According to DFT (r2SCAN), CsC₉ [#12] has a modulus of rigidity of 69 GPa and a Young's modulus E of 168 GPa.
At the DFT (r2SCAN) level, LuNb₃O₆ [#148] shows a formation energy from the elements of -2.86 eV atom⁻¹.
At the hybrid DFT (HSE06) level, Ca₈PbCu₇F₃₂ [#65] shows a calculated electronic band gap of 4.14 eV.
At the RPBE level, beta-tungsten disilicide(0001) (remark: on (0001), nearest to Si) shows a dissociative chemisorption energy of N₂ with fragments on neighbouring sites at the RPBE level of -1.02 eV.
At the DFT (r2SCAN) level, ZrVGe [#129] shows a maximum local magnetic moment of 0.94 Bohr magnetons, a saturation magnetisation μ_0M_s of 0.00 T, a magnitude of the spin polarisation of the Fermi-level density of states of 0.00 % and an energetic preference for ferromagnetism over the lowest-lying alternative ordering of -12 meV per magnetic atom.
According to DFT (r2SCAN), Ti₂MoN₃ [#164] has a calculated electronic band gap of 0.00 eV.
In experiments on HfO2 (P21/c), the volume is 11.53 Å³/atom (diffraction). According to DFT (r2SCAN), tetragonal hafnium oxide has an average volume per atom of 11.1 Å3/atom.
At the DFT (PBEsol) level, half-Heusler TiFeSb (compare: mixture) shows a volume V from the PBE functional revised for solids (PBEsol) of 16.87 Å3/atom, a PBEsol formation enthalpy ΔH_f at 0 K of -0.399 eV atom⁻¹ and a maximum local magnetic moment (PBEsol) of 0.95 Bohr magnetons.
At the r2SCAN+rVV10 level, AgInF₆ [#148] shows a ρ of 5.23 g/cm³, a decomposition energy ΔE_d (compound minus competing phases) of 39 meV per atom and a cohesive energy per atom of 3.36 eV atom⁻¹.
At the hybrid DFT (HSE06) level, Cd4PS2Cl [I-4] shows a calculated electronic band gap of 1.94 eV.
When InSb (F-43m) is measured, the formation enthalpy is -30.5 kJ/mol, or -0.158 eV/atom. According to r2SCAN+rVV10, InSb [P-3m1] has a formation energy from the elements of -0.15 eV atom⁻¹.
According to hybrid DFT (HSE06), TiVO₄ [#84] has a calculated electronic band gap of 1.75 eV.
At the DFT (r2SCAN) level, PaMnGe [#62] shows an average volume per atom of 19.0 Å3/atom.
According to r2SCAN+rVV10, Zn3SnAs2Te2 [P-4m2] has a magnetic moment of 0.00 μB per atom.
At the DFT (PBEsol) level, β-Ta [P42/mnm] shows a formation energy from the elements of 0.01 eV atom⁻¹.
According to RPA, on RPBE's structures, Ti₂TcNi₂Ga(112̄0) [#164] (sites: 2) has a CO adsorption energy (RPA) of -1.61 eV.
At the r2SCAN-L level, NiCu12Ga3 [P63/mmc] shows a formation energy from the elements of -0.05 eV atom⁻¹.
At the the study of doping limits (r2SCAN, against HSE06's band edges) level, NaSbS₂ (sodium antimony disulfide) [#1] shows a p-type dopability limit above the valence band edge of 1.29 eV, an n-type Fermi-level pinning position below the conduction band edge of 0.76 eV and a doping limit (lesser of n-type and p-type) of 0.76 eV.
According to DFT (r2SCAN), K₂BaAl₃Si₃ [#193] has a magnetic moment of 0.00 μB per atom.
At the DFT (r2SCAN) level, Fe₁₀GaB₃ [#225] shows a ρ of 7.29 g/cm³, a decomposition energy ΔE_d (compound minus competing phases) of 103 meV per atom, a cohesive energy per atom of 4.95 eV atom⁻¹ and a N(E_F) of 0.41 per eV per atom.
At the the study of doping limits (r2SCAN, against HSE06's band edges) level, MgCd₂ZnS₄ [#121] shows a p-type dopability limit above the valence band edge of 0.13 eV and an n-type Fermi-level pinning position below the conduction band edge of -0.37 eV.
At the DFT (r2SCAN) level, Zr₂NbGe₂ [#127] shows a magnetic moment of 0.00 μB per atom.
According to hybrid DFT (HSE06), Bi₂CdGeS₆ [#31] has a calculated direct band gap of 2.81 eV and a calculated SOC-corrected band gap of 1.84 eV.
At the DFT (r2SCAN) level, NiCuP₆ [#201] shows a calculated electronic band gap of 0.00 eV.
According to DFT (r2SCAN), Zn₂Hf₅N₄ [#194] has a bulk modulus of 187 GPa.
According to DFT (r2SCAN), Tl₂TiF₆(011̄2) [#166] has a valence band maximum below the vacuum level of 7.73 eV.
When KNbO3 (orthorhombic perovskite, Amm2) is measured, the formation enthalpy is -1336 kJ/mol (powder, 298 K, oxide melt solution calorimetry with thermochemical cycle). At the DFT (r2SCAN) level, KNbO₃ (potassium niobate) [#13] shows a formation energy from the elements of -2.74 eV atom⁻¹.
According to DFT (r2SCAN), HfMoN₃ [#63] has a ρ of 10.01 g/cm³, a cohesive energy per atom of 6.30 eV atom⁻¹ and a N(E_F) of 0.314 per eV per atom.
At the hybrid DFT (HSE06) level, Cs₂CeO₃ [#36] shows a calculated electronic band gap of 4.00 eV.
According to G0W0 with spin-orbit coupling, Ac3BiS3 [P213] has a calculated electronic band gap of 1.65 eV.
According to r2SCAN+rVV10, Ag₄PbMg₁₃In₂Te₂₀(011̄) [#1] (remark: may be polar) has a surface energy γ of 0.47 J m⁻².
At the DFT (r2SCAN) level, Rb₂SrXeO₆ [#225] shows an average volume per atom of 16.0 Å3/atom.